Computed values

Formula & Symmetry & Case & Functional & Remark & Result & experimental value \\
\hline
TaOI3 & C2/m & - & HSE06+D3(BJ) & - & E_f -1.44 eV per atom & - \\
Al3Ag2CuS6 & C2 & - & DFT-r2SCAN & - & volumetric mass density 3.785 g cm⁻³; mean distance to the closest neighbouring atom 2.316 Å; cell parameter a 12.67 Å; unit cell dimension b 5.300 Å; lattice parameter c 7.819 Å; conventional unit cell angle β 112.6 degrees & - \\
PS2 & C2 & - & HSE06+D3(BJ) & - & theoretical lowest direct bandgap 3.124 eV & - \\
SnNiScLi & F-43m & - & WC & - & lowest zone-center optical phonon frequency (negative if imaginary) 165.3 cm^-1 & - \\
MgCd6O7 & Imm2 & - & DFT-r2SCAN & - & hole effective mass (harmonic mean over directions) 0.333 m₀; highest Gamma-point phonon wavenumber of the calculated cell 545.3 cm^-1 & - \\
CsHf2N3 & P-3m1 & - & DFT-PBEsol & without LO-TO splitting & highest phonon wavenumber at q = 0 (without LO–TO splitting) 618 cm^-1 & - \\
Ga3Zn3SbAs2S3 & Cm & - & M08-SO & - & theoretical E_gap 2.96 eV & - \\
Cd3PbSeS3 & Cm & - & DFT-r2SCAN & - & E_f -0.70 eV per atom & - \\
C54 TiGe2 & Fddd & -1% biaxial strain in the (100) plane & DFT-PBEsol & without LO-TO splitting & highest phonon wavenumber at q = 0 (without LO–TO splitting) 332 cm^-1 & - \\
ordered Hg0.8Zn0.2Se0.4Te0.6 & R3m & -2% biaxial strain in the (11-20) plane & GAM & - & volume per atom 34.5 Å³ per atom & - \\
HfAu2Mg & P4/mmm & - & DFT-HSE06 & - & E_f -0.51 eV per atom & - \\
Ti4Ag & I4/mmm & +4.5% shear strain between [100] and [001] & DFT-HSE06 & - & density of states N(E) averaged over approximately EF ± 0.2 eV 0.868 states/eV per atom; elastic strain energy 10.04 meV atom⁻¹; shear stress τ 4.055 GPa & - \\
TaGeSe2 & P-6m2 & - & SCAN+rVV10 & - & E_f -0.45 eV per atom & - \\
NiSrSeO6 & P312 & - & DFT-HSE06 & - & E_f -1.30 eV per atom & - \\
Al2GaMgSr & Imm2 & - & HISS & - & density of states N(E) averaged over approximately EF ± 0.2 eV 0.215 states/eV per atom & - \\
Sr3NF3 & Pm-3m & - & DFT-HSE06 & - & theoretical E_gap 2.14 eV & - \\
AlAgCd2Te4 & I-42m & - & DFT-r2SCAN & - & E_f -0.50 eV per atom & - \\
NbRbSe3 & Cmc2_1 & +2% biaxial strain in the (001) plane, other dimensions held & SevenNet-l3i5 (machine-learned potential) & without LO-TO splitting & highest phonon wavenumber at q = 0 (without LO–TO splitting) 295 cm^-1 & - \\
In4BiSb3 & P-43m & +0.8% uniaxial strain along [001] & vdW-DF2 & - & lowest zone-center optical phonon frequency (negative if imaginary) 29.29 cm^-1 & - \\
ordered Ba0.5Sr0.5ZrO3 & Imm2 & - & DFT-r2SCAN & without LO-TO splitting & highest phonon wavenumber at q = 0 (without LO–TO splitting) 793 cm^-1 & - \\
Al4RhRu3 & Pmmm & - & DFT-HSE06 & - & theoretical E_gap 0.00 eV & - \\
NdHI2 & P63/mmc & on the lattice of LaHI2 & r²SCAN+D3(BJ) & - & max. atomic spin moment ms 2.713 μ_B & - \\
Sn2Mn2Ba & I4/mmm & - & PET-OMat-S (machine-learned potential) & - & lowest zone-center optical phonon frequency (negative if imaginary) 22.27 cm^-1 & - \\
Sc2CuAgSe4 & I-4 & at 4 GPa & PBE0-1/3 & - & volume per atom 24.5 Å³ per atom & - \\
SnGa2Te4 & C2/m & - & DFT-r2SCAN & doubtful: this method may have relaxed the cell to another structure than the given one; without LO-TO splitting & highest phonon wavenumber at q = 0 (without LO–TO splitting) 233 cm^-1 & - \\
Pd4NbTi & Pmmm & - & DFT-r2SCAN & - & room-temperature resistivity 22.1 μΩ cm & - \\
AgK5O2Po & P4/mmm & - & DFT-PBEsol & - & volume per atom 29.9 Å³ per atom & - \\
MgBe2ZnS4 & P-42m & - & DFT-PBEsol & - & E_f -1.06 eV per atom & - \\
Ba3Sb2S4Te2 & R-3m & - & r²SCAN+rVV10 & - & hole effective mass (harmonic mean over directions) 1.716 m₀ & - \\
RhAuO2 & P6_3/mmc & - & DFT-PBEsol & without LO-TO splitting & highest phonon wavenumber at q = 0 (without LO–TO splitting) 634 cm^-1 & - \\
FeSi & Pm-3m & at 12 GPa & DFT-PBEsol & - & density of states N(E) averaged over approximately EF ± 0.2 eV 0.363 states/eV per atom; ⟨vF⟩ 2.043 10⁵ m/s; Voigt–Reuss–Hill shear modulus 152.1 GPa; polycrystalline Young's modulus (Hill) 392.9 GPa; elastic modulus C11 542.6 GPa; elastic modulus C12 200.3 GPa & FeSi (P213) at ambient pressure: shear modulus = 116.5 GPa (ultrasonic interferometry with synchrotron X-rays), Young's modulus = 310 GPa \\
NiCu5Co2 & P2/m & - & DFT-r2SCAN & - & volume per atom 11.2 Å³ per atom & - \\